DFT results

TiMnAgTe4 (space group Imma) by HSE06 → calculated E_gap 0.00 eV
MoLi2Na2O4 (space group C2/m) by N12 (remark: doubtful: it includes the strain energy of another functional's geometry) → formation energy -1.67 eV atom⁻¹
In2AgAu2Pd (space group R3m) by HSEsol → calculated E_gap 0.00 eV
cubic CaSiO3 perovskite (space group Pm-3m), -1.5% biaxial strain in the (001) plane by PBEsol → average volume per atom 8.9 Å³/atom [observed: unstrained CaSiO3 (P-1): volume 12.56 Å³/atom (diffraction)]